γ-InSe (R3m)
functional: PBEsol
unit cell dimension a: 4.008 Å
c: 25.295 Å
experimental value: a = 4, c = 24.946 Å (γ-3R, single crystal)

K2AgIn3Se6 (C2/c)
functional: r²SCAN0
unit cell dimension a: 11.773 Å
lattice parameter b: 11.748 Å
c: 21.325 Å
unit-cell angle β: 98.19 °

Ag2VI3O11 (Pbca)
functional: r²SCAN+D3
unit cell dimension a: 7.067 Å
lattice parameter b: 34.758 Å
c: 7.753 Å

alpha-copper indium diselenide
functional: SCAN
unit cell dimension a: 5.791 Å
c: 11.639 Å
experimental value: a = 5.784 Å (tetragonal)

pyrite-type osmium diselenide
functional: optB86b-vdW
unit cell dimension a: 5.993 Å
experimental value: a = 5.946 Å (experimental value quoted from Stassen and Heyding 1968)

CsSmGeSe4 (P2_12_12_1)
functional: BLYP
unit cell dimension a: 7.082 Å
lattice parameter b: 7.369 Å
c: 19.386 Å
experimental value: a = 6.707, b = 7.067, c = 18.334 Å (298 K, diffraction, on the paper's own axes)

hexagonal manganese arsenide
functional: r²SCANh
unit cell dimension a: 3.785 Å
c: 5.921 Å
experimental value: a = 3.72, c = 5.7 Å (NiAs type, composition may deviate from nominal)

BaEr2ZnO5 (Pnma)
functional: r²SCANh
unit cell dimension a: 12.203 Å
lattice parameter b: 5.651 Å
c: 6.985 Å
experimental value: a = 12.303, b = 5.697, c = 7.048 Å (diffraction, on the paper's own axes)

TiS3 (P21/m)
functional: B3LYP
remark: it relaxed far from the starting structure
unit cell dimension a: 5.144 Å
lattice parameter b: 3.455 Å
c: 12.277 Å
unit-cell angle β: 91.70 °
experimental value: a = 4.973, b = 3.405, c = 8.815 Å (powder XRD at room temperature, on the paper's own axes)

calcite-type manganese carbonate
functional: MS2
unit cell dimension a: 4.768 Å
c: 15.616 Å
experimental value: a = 4.768, c = 15.635 Å (rhodochrosite, single crystal, X-ray diffraction)

FeB-type titanium monoboride
functional: rev-vdW-DF2
unit cell dimension a: 6.091 Å
lattice parameter b: 3.043 Å
c: 4.547 Å
experimental value: a = 6.12, b = 3.06, c = 4.56 Å (diffraction, on the paper's own axes)

WCl6 (R-3)
functional: SCAN
unit cell dimension a: 6.189 Å
c: 16.832 Å
experimental value: a = 6.088, c = 16.68 Å (α)